According to PBE+U, orthorhombic Eu$_{3}$WC$_{7}$ (Cmcm) has a cell parameter a of 3.885 Å, a unit cell dimension b of 13.39 Å and a length of lattice vector c of 13.05 Å. At the PBEsol level, In2PAs (R3m) shows a cell parameter a of 4.231 Å, a length of lattice vector c of 41.48 Å, a density of 5.198 g/cc, an average nearest-neighbour interatomic distance of 2.576 Å, a shortest In–neighbor distance in the first coordination shell of 2.548 Å and a maximum distance from In to its first-shell neighbors of 2.634 Å. At the PBE level, trigonal Ru$_{2}$IrNi (P3m1) shows a cell parameter a of 2.707 Å, a length of lattice vector c of 8.426 Å, a density of 14.07 g/cc and an average nearest-neighbour interatomic distance of 2.597 Å. At the PBE level, hexagonal Au$_{2}$In (P6$_{3}$/mmc) shows a cell parameter a of 4.833 Å, a length of lattice vector c of 5.834 Å, a density of 14.32 g/cc and an average nearest-neighbour interatomic distance of 2.833 Å. At the r2SCAN level, SrCaSi (Pnma) shows a cell parameter a of 8.098 Å, a unit cell dimension b of 4.939 Å, a length of lattice vector c of 9.106 Å, a density of 2.841 g/cc, an average nearest-neighbour interatomic distance of 3.115 Å and a shortest Sr–neighbor distance in the first coordination shell of 3.267 Å. Experimentally, SrCaSi (Pnma) has a = 8.108, b = 4.944, c = 9.17 Å (diffraction, on the paper's own axes). At the rev-vdW-DF2 level, trigonal Ge$_{2}$SbGaTe$_{5}$ (P3m1) (+0.8% biaxial strain in the (0001) plane) shows a cell parameter a of 4.228 Å, a length of lattice vector c of 16.61 Å, a density of 6.292 g/cc, an average nearest-neighbour interatomic distance of 2.936 Å, a shortest Te–neighbor distance in the first coordination shell of 2.795 Å and a maximum distance from Te to its first-shell neighbors of 3.194 Å. At the r2SCAN level, SnSi3CGe3 (Pmm2) (-3.6% biaxial strain in the (001) plane) shows a cell parameter a of 3.623 Å, a unit cell dimension b of 7.432 Å, a length of lattice vector c of 5.488 Å, a density of 4.864 g/cc, an average nearest-neighbour interatomic distance of 2.184 Å and a shortest Sn–neighbor distance in the first coordination shell of 2.506 Å. According to PBE, orthorhombic ordered Sr$_{0.75}$Ca$_{0.25}$Se (Cmmm) has a cell parameter a of 8.796 Å, a unit cell dimension b of 12.44 Å, a length of lattice vector c of 4.398 Å, a density of 4.271 g/cc, an average nearest-neighbour interatomic distance of 3.083 Å and a shortest Se–neighbor distance in the first coordination shell of 3.055 Å. At the PBE level, Pb2TiMnO6 (P4/mmm) (-1% biaxial strain in the (001) plane) shows a cell parameter a of 3.895 Å, a length of lattice vector c of 7.866 Å, a density of 8.531 g/cc, an average nearest-neighbour interatomic distance of 2.092 Å, a shortest Mn–neighbor distance in the first coordination shell of 1.911 Å and a maximum distance from Mn to its first-shell neighbors of 1.948 Å. At the PBEsol level, orthorhombic PbGeSSe (Pmc2$_{1}$) shows a cell parameter a of 4.017 Å, a unit cell dimension b of 4.165 Å, a length of lattice vector c of 11.23 Å, a density of 6.912 g/cc, an average nearest-neighbour interatomic distance of 2.532 Å and a shortest Pb–neighbor distance in the first coordination shell of 2.837 Å. According to PBE, orthorhombic Os$_{2}$B$_{3}$C (Pmn2$_{1}$) (at 8 GPa) has a cell parameter a of 2.818 Å, a unit cell dimension b of 8.225 Å, a length of lattice vector c of 4.571 Å, a density of 13.32 g/cc and an average nearest-neighbour interatomic distance of 1.862 Å. At the PBE level, Hf2CN (R-3m) (+1% uniaxial strain along [100]) shows a cell parameter a of 3.271 Å, a length of lattice vector c of 15.89 Å, a density of 13.04 g/cc, an average nearest-neighbour interatomic distance of 2.292 Å, a shortest Hf–neighbor distance in the first coordination shell of 2.287 Å and a maximum distance from Hf to its first-shell neighbors of 2.326 Å. At the r2SCAN level, WTi3Si2Ge2 (Pm) shows a cell parameter a of 4.924 Å, a unit cell dimension b of 3.053 Å, a length of lattice vector c of 8.172 Å, a density of 7.149 g/cc, an average nearest-neighbour interatomic distance of 2.635 Å and a lattice angle β of the conventional cell of 90.34 deg. At the PBE level, beta-Ge$_{3}$N$_{4}$ (+3% biaxial strain in the (0001) plane) shows a cell parameter a of 8.373 Å, a length of lattice vector c of 3.080 Å, a density of 4.865 g/cc, an average nearest-neighbour interatomic distance of 1.873 Å, a shortest N–neighbor distance in the first coordination shell of 1.870 Å and a maximum distance from N to its first-shell neighbors of 1.907 Å. Experimentally, unstrained Ge3N4 (phase not stated) has a density of 5.25 g/cm³ (300 K). Experimentally, unstrained Ge3N4 (β, P63/m) has a = 8.028, c = 3.077 Å. According to PBEsol, orthorhombic YAlO$_{3}$ (Imma) (+2% biaxial strain in the (001) plane) has a cell parameter a of 5.301 Å, a unit cell dimension b of 7.563 Å, a length of lattice vector c of 5.182 Å, a density of 5.240 g/cc, an average nearest-neighbour interatomic distance of 1.969 Å and a shortest Al–neighbor distance in the first coordination shell of 1.895 Å. Experimentally, unstrained YAlO3 (orthorhombic perovskite, Pnma) has a density of 5.35 g/cm³. According to LDA, cubic Cs$_{2}$NaYF$_{6}$ (Fm-3m) has a cell parameter a of 8.783 Å, a density of 4.819 g/cc and an average nearest-neighbour interatomic distance of 2.346 Å. Experiment gives it a = 9.075 Å (powder, diffraction). According to PBEsol, orthorhombic ordered Si$_{0.5}$Sn$_{0.5}$ (Imm2) (+1.2% biaxial strain in the (001) plane) has a cell parameter a of 4.245 Å, a unit cell dimension b of 4.298 Å, a length of lattice vector c of 17.80 Å, a density of 4.502 g/cc, an average nearest-neighbour interatomic distance of 2.549 Å and a shortest Sn–neighbor distance in the first coordination shell of 2.597 Å. At the PBE+U level, orthorhombic Mg$_{2}$VMn$_{2}$O$_{8}$ (Pmn2$_{1}$) shows a cell parameter a of 5.868 Å, a unit cell dimension b of 5.039 Å and a length of lattice vector c of 9.438 Å. At the PBEsol level, a sheet of Ga2SeS shows a cell parameter a of 3.669 Å, an average nearest-neighbour interatomic distance of 2.407 Å, a thickness excluding van der Waals radii of 4.729 Å, a shortest Ga–neighbor distance in the first coordination shell of 2.369 Å and a maximum distance from Ga to its first-shell neighbors of 2.446 Å. According to PBE, orthorhombic BaAg$_{2}$SnSe$_{4}$ (I222) (-1.5% uniaxial strain along [001]) has a cell parameter a of 7.158 Å, a unit cell dimension b of 7.769 Å, a length of lattice vector c of 8.442 Å, a density of 5.572 g/cc, an average nearest-neighbour interatomic distance of 2.676 Å and a shortest Ag–neighbor distance in the first coordination shell of 2.566 Å. Experiment gives BaAg2SnSe4 (I222) a = 7.115, b = 7.499, c = 8.338 Å (298 K, diffraction, on the paper's own axes). Experiment gives unstrained BaAg2SnSe4 (orthorhombic, I222) a density of 5.88 g/cm³ (calculated from X-ray cell). At the PBE level, trigonal NbMoN$_{2}$ (P-3m1) (-3% uniaxial strain along [0001]) shows a cell parameter a of 2.914 Å, a length of lattice vector c of 5.582 Å, a density of 8.772 g/cc, an average nearest-neighbour interatomic distance of 2.179 Å, a shortest Nb–neighbor distance in the first coordination shell of 2.199 Å and a maximum distance from Nb to its first-shell neighbors of 2.199 Å. According to PBE, monoclinic MnVO$_{4}$ (P2$_{1}$/c) (+2.4% biaxial strain in the (010) plane) has a cell parameter a of 5.489 Å, a unit cell dimension b of 4.405 Å, a length of lattice vector c of 5.527 Å, a density of 4.665 g/cc, an average nearest-neighbour interatomic distance of 1.911 Å and a shortest O–neighbor distance in the first coordination shell of 1.891 Å. At the r2SCAN level, Ge3Si3N8 (Cc) (at 20 GPa) shows a cell parameter a of 7.772 Å, a unit cell dimension b of 13.42 Å, a length of lattice vector c of 5.619 Å, a density of 4.694 g/cc, an average nearest-neighbour interatomic distance of 1.710 Å and a shortest Si–neighbor distance in the first coordination shell of 1.676 Å. According to PBE, an ultrathin sheet of CuNi$_{2}$I$_{6}$ has a cell parameter a of 3.864 Å, a unit cell dimension b of 21.18 Å, an average nearest-neighbour interatomic distance of 2.697 Å and a thickness excluding van der Waals radii of 3.429 Å.